Simulation summary

Task: estimate the GGA-PBE result for h-ScN in P63/mmc (remark: doubtful).
Answer: mean electronic relative permittivity 8.150 and long-wavelength refractive index (mean over directions) 2.855
As measured, ScN (Fm-3m) has an electronic permittivity of 8.3 (film, spectroscopic ellipsometry) and a refractive index of 2.46.

Task: estimate the GGA-PBEsol result for wurtzite BeO in P63mc, #186 (+1.2% biaxial strain in the (0001) plane).
Answer: mean electronic relative permittivity 3.127
Experimentally, unstrained BeO (P63mc) has an electronic permittivity of 2.9 (from n squared).